Simulation summary

compound; space group; case; theory; result; measured
trigonal Ge2SbGaTe5; P3m1; bismuth dopant on an antimony site (Bi_Sb), on 1 of 4 sublattice sites; rev-vdW-DF2; "lattice constant a 4.210 Å; lattice constant c 16.77 Å; mean distance from the doped site to its 6 nearest neighbours 3.145 Å; change in volume per atom 0.733 %"; -
h-TiAl2; -; -; PBE; "lattice constant a 3.933 Å; lattice constant b 12.15 Å; lattice constant c 4.006 Å; density 3.534 g/cm³; mean distance to the nearest neighbour 2.731 Å; shortest distance between two atoms 2.717 Å"; "a = 3.959, b = 12.094 Å (diffraction, on the paper's own axes); TiAl2 (I41/amd): density = 3.512 g/cm³ (X-ray density)"
In3AlO6; R3; -; PBEsol; "lattice constant a 5.332 Å; lattice constant c 14.06 Å; density 6.724 g/cm³; mean distance to the nearest neighbour 1.996 Å; mean distance from In to its 6 nearest neighbours 2.191 Å"; -
YSc2InN4; P4mm; -; PBE; "lattice constant a 3.304 Å; lattice constant c 9.395 Å"; -
orthorhombic BaTiO3; -; chlorine dopant on an oxygen site (Cl_O) (next to 1 Ti), 5.56% Cl-doped, under +0.5% (001) epitaxial strain; PBE; "lattice constant a 4.002 Å; lattice constant b 5.837 Å; lattice constant c 5.916 Å; mean distance from the doped site to its nearest neighbour 2.426 Å; change in volume per atom 1.185 %"; -
cubic ordered InAs0.25P0.75; P-43m; -; PBE; lattice constant a 6.002 Å; -
trigonal ordered Ga0.5Al0.5As; P3m1; lead dopant on an aluminum site (Pb_Al) (site 3 of 3), on 1 of 12 sublattice sites; r2SCAN; "lattice constant a 4.024 Å; lattice constant c 19.89 Å; mean distance from the doped site to its 4 nearest neighbours 2.718 Å; change in volume per atom 1.849 %"; -
rhombohedral CrCl3; -; -; rev-vdW-DF2; "lattice constant a 5.948 Å; lattice constant c 17.10 Å; density 3.011 g/cm³; mean distance to the nearest neighbour 2.341 Å; mean spacing of the layers 5.699 Å"; "a = 6 Å (FeCl3 type); CrCl3 (hexagonal): density = 2.87 g/cm³ (298 K)"
orthorhombic MnTe; Cmcm; iodine dopant on a tellurium site (I_Te), on 1 of 16 sublattice sites; PBEsol; "lattice constant a 3.944 Å; lattice constant b 7.357 Å; lattice constant c 5.959 Å; mean distance from the doped site to its 6 nearest neighbours 2.926 Å; change in volume per atom 1.925 %"; -
TaNbAsP; Pc; -; r2SCAN; "lattice constant a 4.803 Å; lattice constant b 4.798 Å; lattice constant c 6.259 Å; β of the conventional cell 112.5 °"; -
TaRuCo2; P4/mmm; Pd substituting for Ru, 12.5% Pd; PBE; "lattice constant a 3.748 Å; lattice constant c 3.706 Å; mean distance from the doped site to its 12 nearest neighbours 2.662 Å; change in volume per atom 0.250 %"; -
hexagonal SrIn2P2; P6_3/mmc; -; PBE; "lattice constant a 4.154 Å; lattice constant c 18.02 Å"; a = 4.095, c = 17.812 Å (90 K, diffraction)